Computed values

Calculations on Y2Ni2Sn (space group P4/mbm) with r2SCAN meta-GGA yield a ρ_calc of 6.95 g/cm3, an energy above the convex hull of competing phases of 37 meV/atom, an E_coh of 4.73 eV atom⁻¹ and a DOS(EF) of 0.52 per eV per atom.

Calculations on orthorhombic B4 Lu1 Mn1 (space group Cmmm, no. 65) with r2SCAN meta-GGA yield a magnetic moment of 0.00 μ_B/atom.

Calculations on RbPdCrF6 (space group Pnma) with r2SCAN+U yield a V/N of 15.2 Å3/atom.

Calculations on tetragonal Bi3 N3 Sr11 Te2 (space group P4mm, no. 99) with r2SCAN meta-GGA yield a ρ_calc of 5.28 g/cm3, an energy above the convex hull of competing phases of 33 meV/atom and an E_coh of 3.64 eV atom⁻¹.

Calculations on CsH (space group Cmcm) with r2SCAN meta-GGA yield a V/N of 29.5 Å3/atom. When CsH (Fm-3m) is measured, the volume is 32.40 Å³/atom (diffraction).

Calculations on WRhB (space group Cmcm) (no spin) with r2SCAN meta-GGA yield a V/N of 11.6 Å3/atom.

With DFT (PBE), we obtain for tetragonal B7 C1 Ce2 (space group P4bm, no. 100) a bulk modulus of 195 GPa.

Calculations on B11 TiCu with r2SCAN meta-GGA yield a magnetic moment of 0.00 μ_B/atom.